First-principles data

At the GGA-PBE level, monoclinic Li₆Hf₂O₇ in C2/c (+1.2% uniaxial deformation along [100]) shows a volume per atom of 10 Å3/atom.
According to PET-OMat-S (machine-learned potential), tetragonal V₄NbC₅ in I4/mmm has a volume per atom of 10 Å3/atom.
At the GFN1-xTB (tight binding) level, rhombohedral Ga₃InO₆ in R3 shows a volume per atom of 11 Å3/atom.
At the SevenNet-l3i5 (machine-learned potential) level, C5Si7 in P3m1 shows a volume per atom of 12 Å3/atom.
At the rev-vdW-DF2 level, monoclinic W₂Re₂S₃Te₅ in Pm shows a volume per atom of 23 Å3/atom.
At the GGA-PBE level, rhombohedral TiBiFe₂O₆ in R3 shows a volume per atom of 12 Å3/atom.
According to Stillinger-Weber (force field), rhombohedral Hg₄ZnSe₅ in R3m (+0.5% isotropic strain within the (0001) plane) has a volume per atom of 27 Å3/atom.
According to LAK, rhombohedral BTO in R3m has a volume per atom of 14 Å3/atom. In the lab, BaTiO3 (R3m) shows a volume of 12.84 Å³/atom (diffraction).
According to GFN1-xTB (tight binding), hexagonal AlB₃N₄ in P6̄m2 (pressurized to 1 GPa) has a volume per atom of 11 Å3/atom.
According to LAK, hexagonal Ni₂Sn in P6₃/mmc has a volume per atom of 14 Å3/atom.
At the vdW-DF2 level, trigonal RuNiBi₂ in P3̄m1 (-0.8% isotropic strain within the (0001) plane) shows a volume per atom of 23 Å3/atom.
According to r²SCAN, ErNi4Ag in F-43m (-1% biaxial strain in the (001) plane) has a volume per atom of 14 Å3/atom.
According to GGA-PBE, cubic Na₂LiInF₆ in Fm3̄m has a volume per atom of 14 Å3/atom.
According to GGA-PBE, PdNi in C2/m has a volume per atom of 13 Å3/atom.
At the GGA-PBE level, InGaAs2 in P3m1 shows a volume per atom of 27 Å3/atom.
According to GGA-PBE, tetragonal PrGa₂Al₂ in I4/mmm has a volume per atom of 20 Å3/atom.
According to MACE-MPA-0 (machine-learned potential), rhombohedral Li₂TaNbO₆ in R3̄ (+2% uniaxial deformation along [112̄0]) has a volume per atom of 11 Å3/atom.
According to MACE-MPA-0 (machine-learned potential), monoclinic CrFeB₈ in P2/m (-1.2% isotropic strain within the (001) plane) has a volume per atom of 7 Å3/atom.
At the r²SCAN level, SrCaTa2O6 in Imm2 (-2.4% biaxial strain in the (001) plane) shows a volume per atom of 12 Å3/atom.
At the GGA-PBEsol level, rocksalt lead(II) selenide shows a volume per atom of 28 Å3/atom. Measurements on it find a volume of 28.67 Å³/atom (298 K, diffraction).
At the SevenNet-l3i5 (machine-learned potential) level, trigonal RhCo₂ in P3̄m1 (+1% isotropic strain within the (0001) plane) shows a volume per atom of 12 Å3/atom.
At the MACE-MPA-0 (machine-learned potential) level, cubic MgIn in Pm3̄m shows a volume per atom of 24 Å3/atom. When MgIn (P4/mmm) is measured, the volume is 23.03 Å³/atom (diffraction).
According to GGA-PBEsol, willemite-II silicon nitride (-1% uniaxial deformation along [111]) has a volume per atom of 10 Å3/atom. Experimentally, unstrained Si3N4 (P63/m) has a volume of 10.39 Å³/atom (150 K, diffraction).
According to EAM (force field), hcp Ru in P63/mmc has a volume per atom of 14 Å3/atom. Experiment gives Ru (P63/mmc) a volume of 13.57 Å³/atom (diffraction).